DFT results

[DFT-r2SCAN] K2NaInF6 (Fm-3m, #225): formation energy from the elements = -2.99 eV atom⁻¹
[DFT-PBEsol] K2PtSe2 (Cmc21, #36): formation energy from the elements = -0.88 eV atom⁻¹
[PBEsol+DMFT] LaY2TiO (P4/mmm, #123), at the lattice parameters of LaY2ZrO: calculated band-gap energy = 0.00 eV
[DFT-PBEsol] Ca6SiGeO2 (Fm-3m, #225): incompressibility = 64 GPa
[B1WC] HgGaBr4 (P-1), at 4.5 GPa: calculated lowest direct band-gap energy E_dir = 3.387 eV
[PET-OMat-S (machine-learned potential)] SrMg4Sc (F-43m, #216), +1.6% axial strain in the [110] direction: frequency of the lowest Γ-point optical mode (negative values denote imaginary frequencies) = 103.4 1/cm
[SevenNet-0 (machine-learned potential)] CaIn3Zn (I4mm): cell volume per atom = 25.9 Å^3/atom
[r2SCAN+SOC] YMgRh2Ge2 (P-3m1): formation energy from the elements = -0.84 eV atom⁻¹
[SevenNet-0 (machine-learned potential)] Sc4P3Se (I4/mmm, #139): elastic stiffness c44 = 34.42 GPa, ν_VRH = 0.271, vL (polycrystal) = 6.309 km/s, vt (polycrystal) = 3.536 km/s, Debye temperature (elastic) = 436.8 K
[DFT-r2SCAN] Cd4Bi6O13 (Amm2, #38), at the lattice parameters of Ca4Bi6O13 (remark: without LO-TO splitting): ω_max(Γ) = 675 1/cm
[DFT-PBEsol] KRhS2 (P-3m1, #164): cell volume per atom = 19.7 Å^3/atom
[DFT-HSE06] Sc2ZrN3 (Immm, #71): incompressibility = 237 GPa
[DFT-PBEsol] Ti2Ni (I4/mmm, #139), (001) plane strained biaxially by -1.2%: cell volume per atom = 14.0 Å^3/atom; vs experimental value: unstrained Ti2Ni (Fd-3m): volume 14.94 Å³/atom (diffraction)
[DFT-HSE06] CrFePd8Au2 (Fmmm, #69) (remark: not the ground state): density of states within about 0.4 eV of the Fermi energy = 0.485 states/eV per atom, spin polarization near the Fermi level = -10.12 %, largest local magnetic moment (spin contribution) = 3.725 μ_B, mixing enthalpy with respect to Pmmm FePd4Au and Pmmm CrPd4Au = 0.037 meV/atom
[DFT-HSE06] Mo4B2SnGe (P-6m2, #187): density of states within about 0.2 eV of the Fermi energy = 0.371 states/eV per atom
[DFT-r2SCAN] Ti5Cu (P4/mmm): density ρ = 5.151 g/cc, nearest-neighbor distance averaged over all atoms = 2.778 Å, a-axis length = 2.897 Å, lattice constant c = 11.63 Å, mean Ti-site bond distance (CN = 14) = 3.012 Å
[PET-OMAD-S (machine-learned potential)] MgZn2S3 (P3m1, #156), at the lattice parameters of MgCd2S3: frequency of the lowest Γ-point optical mode (negative values denote imaginary frequencies) = 41.46 1/cm
[PET-MAD-S 1.6 (machine-learned potential)] TiMoGeC3 (P3m1, #156), (0001) plane strained biaxially by -1.6%: frequency of the lowest Γ-point optical mode (negative values denote imaginary frequencies) = 54.25 1/cm
[HISS] InGa4As2Sb3 (Imm2), +2% biaxial strain in the (001) plane: calculated band-gap energy = 0.75 eV
[WC] BaAuGe3 (I4mm): density of states within about 0.4 eV of the Fermi energy = 0.272 states/eV per atom
[PET-OMat-S (machine-learned potential)] Sc2Ni2Te (P-6m2, #187): cell volume per atom = 19.5 Å^3/atom
[DFT-r2SCAN] TaSiC2 (Pmn21): cell volume per atom = 12.1 Å^3/atom
[DFT-HSE06] FeRh3Ga2 (P4/mmm, #123): calculated band-gap energy = 0.00 eV
[DFT-PBEsol] Ca3Hf2ZrO9 (Cmmm, #65): cell volume per atom = 13.6 Å^3/atom